At the GGA-PBEsol level, SiC3 (P-4m2) (+4.5% biaxial strain in the (001) plane, other dimensions held) (remark: without LO-TO splitting) shows a highest phonon wavenumber at q = 0 (without LO–TO splitting) of 980 cm⁻¹.

At the GGA-PBE level, MnZnO$_2$ (Pmc2$_1$, no. 26) shows a maximum first-shell O–neighbour separation r$_{max}$ of 2.073 Å.

According to MACE-MPA-0 (machine-learned potential), AlGeN2 (P63/mmc) (remark: without LO-TO splitting) has a highest phonon wavenumber at q = 0 (without LO–TO splitting) of 820 cm⁻¹.

At the GGA-PBE level, Sm$_2$Co$_5$Ga$_2$ (R$\bar{3}$m, no. 166) shows an a of 5.229 Å and a lattice parameter c of 35.07 Å.

As measured, HfO2 (phase not stated) has a band gap of 5.5 eV (approximate). According to GW (G0W0@PBE), t-HfO$_2$ has a calculated band-gap energy of 6.2 eV.

According to GGA-PBE, FeCo$_3$PtNi$_3$ (P4mm, no. 99) (+1% uniaxial strain along [001]) has a magnetic moment of 1.3 μ_B/atom.

According to SevenNet-0 (machine-learned potential), Rh$_6$PbGe (P$\bar{6}$m2, no. 187) (remark: without LO-TO splitting) has a highest phonon wavenumber at q = 0 (without LO–TO splitting) of 203 cm⁻¹.

According to GGA-PBEsol, BaSrHf2O6 (P4/mmm) (+1.6% biaxial strain in the (001) plane, other dimensions held) has a calculated E$_g$^dir of 3.845 eV.

Experiment gives unstrained BeSe (F-43m) an electronic permittivity of 6.1. At the GGA-PBEsol level, B3 BeSe (-2% uniaxial strain along [110]) shows a frequency of the lowest Γ-point optical mode (negative values denote imaginary frequencies) of 510.6 cm⁻¹, an orientationally averaged electronic relative permittivity ε$_r$,∞ of 6.141 and a directionally averaged long-wavelength refractive index of 2.478.

At the PET-OMat-S (machine-learned potential) level, HfZr2TaSi4 (Pmm2) shows an E$_{form}$ of -0.4 eV atom⁻¹.

As measured, unstrained TiO2 (anatase, I41/amd) has a band gap of 3.2 eV (bulk value). At the PBE0 level, anatase TiO$_2$ (I4$_1$/amd, no. 141) (+2% biaxial strain in the (001) plane) shows a calculated band-gap energy of 4.2 eV.

According to GGA-PBE, NiCl2 (P42nm) has a magnetic moment of 0.0 μ_B/atom.

According to GGA-PBE, In$_6$S$_7$ (P2$_1$/m, no. 11) (remark: doubtful: it includes the strain energy of another functional's geometry) has an E$_{form}$ of -0.5 eV atom⁻¹.

As measured, unstrained FeSi0.5Ge0.5 (alloy, P213) has a saturation moment per atom of 0.1 μB (polycrystal, spontaneous moment). According to GGA-PBEsol, Fe2GeSi (P-6m2) (+1% biaxial strain in the (0001) plane) has a magnetic moment of 0.6 μ_B/atom.

According to PBE+D3(BJ), TaMoS$_2$Se$_2$ (P$\bar{6}$m2, no. 187) has an a of 3.289 Å, a lattice parameter c of 12.31 Å, a mass density of 7.184 g/cm³, an average nearest-neighbor distance ⟨d$_{NN}$⟩ of 2.496 Å, a minimum first-shell distance around Mo of 2.529 Å and a maximum first-shell Mo–neighbour separation r$_{max}$ of 2.529 Å.

At the SevenNet-0 (machine-learned potential) level, ilmenite-type ZnSnO$_3$ shows a mean atomic volume of 12 Å^3/atom.

According to GGA-PBEsol, YScInN$_3$ (Imm2, no. 44) (+1.8% shear strain between [001] and [100]) has a frequency of the lowest Γ-point optical mode (negative values denote imaginary frequencies) of 117.8 cm⁻¹, an orientationally averaged electronic relative permittivity ε$_r$,∞ of 9.523 and a directionally averaged long-wavelength refractive index of 3.086.

At the GGA-PBE level, Sn2FeTaO6 (Fm-3m) (remark: not the ground state; doubtful: so small a gap may close between the k-points) shows a calculated band-gap energy of 0.1 eV.

At the optB88-vdW level, ordered Sn$_{0.25}$Ge$_{0.75}$S (Pm, no. 6) (remark: doubtful: it includes the strain energy of another functional's geometry) shows an E$_{form}$ of -0.5 eV atom⁻¹.

At the GLLB-SC level, SnGe2Si2 (Cm) shows a reciprocal of the direction-averaged inverse hole effective mass of 0.118 m_0.

At the PBEsol+SOC level, AuBe (R$\bar{3}$m, no. 166) shows an E$_{form}$ of 0.0 eV atom⁻¹.

At the GGA-PBE level, Li$_3$AsO$_4$ (Pnma, no. 62) (on the lattice of Li3PO4) shows an electron effective mass m* of 0.64 m_0.

According to GGA-PBE, ScBa$_2$NbO$_6$ (P4/mmm, no. 123) (+1.6% biaxial strain in the (001) plane) has an elastic strain energy of 6.865 meV/atom and a half-trace of the in-plane stress tensor (compression negative) of 4.665 GPa.

According to PET-MAD-S 1.6 (machine-learned potential), TaAl$_5$ (P6$_3$22, no. 182) has a Hill shear modulus of 64.62 GPa, an isotropic Young's modulus in the Voigt–Reuss–Hill (VRH) scheme of 161.4 GPa, an elastic stiffness coefficient c$_{11}$ of 172.5 GPa, an elastic stiffness coefficient c$_{12}$ of 73.47 GPa, an elastic stiffness coefficient c$_{13}$ of 57.96 GPa and an elastic stiffness coefficient c$_{33}$ of 249.1 GPa.

At the MACE-MPA-0 (machine-learned potential) level, V$_3$CrO$_8$ (Cmmm, no. 65) (remark: without LO-TO splitting) shows a highest phonon wavenumber at q = 0 (without LO–TO splitting) of 617 cm⁻¹.

Experiment gives NaBr (Fm-3m) a highest zone-centre phonon of 135 cm⁻¹ (film, far-infrared transmission). At the r2SCAN+rVV10 level, NaCl-type NaBr (+2.4% biaxial strain in the (001) plane) (remark: without LO-TO splitting) shows a highest phonon wavenumber at q = 0 (without LO–TO splitting) of 147 cm⁻¹.

At the DFT-LDA level, Li8WO6 (R-3) (remark: doubtful) shows a N(E) within ~0.4 eV of E$_F$ of 0.440 states/eV per atom.

According to mBJ, SrSnF$_4$ (P2$_1$, no. 4) has a reciprocal of the direction-averaged inverse hole effective mass of 2.132 m_0.

At the optB88-vdW level, ordered W$_{0.5}$Mo$_{0.5}$O$_3$ (Pm, no. 6) (+1.2% biaxial strain in the (001) plane) (remark: doubtful) shows an electron effective mass m* of 0.92 m_0.

Measurements on unstrained SiO2 (phase not stated) find a band gap of 8.8 eV (approximate value). According to HSE06@PBE, SiO$_2$ (P6$_3$22, no. 182) (+2.4% biaxial strain in the (10-10) plane, other dimensions held) has a calculated band-gap energy of 7.1 eV.

According to GGA-PBEsol, SrTi$_2$B$_2$O$_7$ (R32, no. 155) has a largest single-site spin moment (m$_{max}$) of 0.874 Bohr magnetons.

According to GGA-PBEsol, HfWO$_5$ (I4mm, no. 107) has an electron effective mass m* of 0.44 m_0.